compound	space group	method	remark	atomic volume [Å^3/atom]	lab value
Ta2MoPt5	Cmmm, No. 65	PET-OMAD-S (machine-learned potential)	-	15.3	-
Nb6FeRu	Pm-3, No. 200	SevenNet-l3i5 (machine-learned potential)	-	17.0	-
α-cristobalite GeO2	-	r²SCAN	-	14.7	GeO2 (P42/mnm): volume 9.20 Å³/atom (diffraction)
Mn6In3GaAl2	Cm	r²SCAN	-	16.3	-
SnReS4	Pmma	r²SCAN+rVV10	-	20.3	-
YIr2B2	Fddd	r²SCAN	-	14.6	volume 14.40 Å³/atom (diffraction)
GeSb2Te4	R-3m, No. 166	GGA-PBEsol	-	28.9	-
MgSnO2	Ama2, No. 40	r²SCAN+rVV10	-	16.7	-
Mg4VO5	I4/m, No. 87	HSE06	not the ground state	9.5	-
YAlCO	R-3m	HSE06	-	13.3	-
Hf3Ir2RhAl3	P-62m, No. 189	r²SCAN+rVV10	-	16.8	-
VFe2S4	Cm, No. 8	PET-OMat-S (machine-learned potential)	-	13.9	-
Zr3Ru4Ga	C2/m, No. 12	r²SCAN	-	16.3	-
GaAl3P2As2	P3m1, No. 156	r²SCAN	-	21.6	-
CaLaPdAg	Pm, No. 6	optB88-vdW	-	25.6	-
LaFeF6	Fm-3m, No. 225	GGA-PBEsol	-	19.2	-
Ni2SeTe2	P-1, No. 2	SevenNet-0 (machine-learned potential)	-	20.8	-
Nb2WGe6	C222, No. 21	GGA-PBEsol	-	15.5	-
CoAg3Al3	R3m, No. 160	GGA-PBEsol	-	15.2	-
IrPt2Al4	C2/m	r²SCAN	-	15.2	-
BaPbIn4O8	P2/m, No. 10	MACE-MPA-0 (machine-learned potential)	-	17.0	-
Zr2N2AtI	C2/c	r²SCAN+D3(BJ)	-	24.8	-
HfZr2	P6/mmm, No. 191	GGA-PBEsol	-	21.8	-
Zr2PtGe2	C2/m, No. 12	GGA-PBEsol	-	17.8	-
Hg2Zn3Se2Te3	R3m, No. 160	GGA-PBEsol	-	28.2	-
NaLi2Nb3Rh3In3	Imm2, No. 44	GGA-PBEsol	-	15.9	-
Ca6Si2SO	C2/m	r²SCAN	-	24.4	-
CoCuPt2NiAl5	Amm2, No. 38	HSE06	-	13.3	-
Ti2Se3	R-3c, No. 167	GGA-PBEsol	-	19.8	-
PdSeS	P213, No. 198	r²SCAN	-	18.8	-
Hf3O	R-3c, No. 167	r²SCAN	-	17.0	-
Ra2PdO3	Immm, No. 71	PET-MAD-S 1.6 (machine-learned potential)	-	18.6	-